Calculated properties

OSc3Si [P4/mbm] by MS-B86bl -> volume per atom 16.5 Å³ per atom
Ba2ZnH6 [P-3m1], +2.4% biaxial strain in the (0001) plane by PBEsol+D3(BJ) -> static relative permittivity 15.7
GaBP2 [P3m1], +1.5% biaxial strain in the (0001) plane by PBEsol (remark: without LO-TO splitting) -> highest optical phonon frequency at Γ 728 cm⁻¹
Co2Ta3W [Fmm2], under biaxial strain of +1.5% in the (001) plane, other dimensions fixed by MACE-MPA-0 (machine-learned potential) -> energy relative to the unstrained structure 11.47 meV/atom, average in-plane stress (σxx + σyy)/2 (tensile > 0) 7.833 GPa
AuCuLa2 [Pm] by r²SCAN+D3(BJ)-ATM+SOC -> E_form -0.52 eV per atom
AsAuSr2 [R-3m] by LDA (VWN) (remark: doubtful: the gap is so narrow that the bands may be inverted) -> harmonic mean of the directional hole effective masses 0.509 m0
manganese hexafluorotitanate (MnTiF6) [P-1] by vdW-DF2 -> largest atomic spin magnetic moment 4.484 μ_B
Ge4Se3S [Cm] by HSE06 -> calculated bandgap energy 1.50 eV [expt.: GeS0.25Se0.75 (alloy, Pnma): band gap = 1.27 eV (nanostructure, diffuse reflectance)]
CaCd2Cs2S4 [C2/m], under uniaxial strain of +2.4% in the [100] direction by r2SCAN -> volume per atom 29.7 Å³ per atom
magnesium telluride (MgTe) [F-43m] by PBEsol (remark: without LO-TO splitting) -> highest optical phonon frequency at Γ 240 cm⁻¹ [expt.: MgTe (phase not stated): zone-centre TO phonon = 235 cm⁻¹ (300 K, Raman spectroscopy)]
As4Be2GeSn [I-4], under biaxial strain of -1% in the (001) plane by PBEsol -> lowest zone-center optical phonon frequency (negative if imaginary) 82.15 cm⁻¹
antiperovskite Ba3OSn [Pm-3m] by LDA -> volume per atom 30.7 Å³ per atom [expt.: volume = 32.34 Å³/atom (diffraction)]
BeZn2STe2 [Imm2] by DD-PBE0 -> calculated bandgap energy 2.13 eV
RuTa4W [P4/mmm] by TPSS -> volume per atom 16.8 Å³ per atom
NaNbF6 [Fm-3m] by SevenNet-0 (machine-learned potential) -> volume per atom 19.3 Å³ per atom
Cl4CoF2Sn [P-1] by PBEsol -> mean separation ⟨d⟩ between chlorine and its 2 closest neighbors 2.411 Å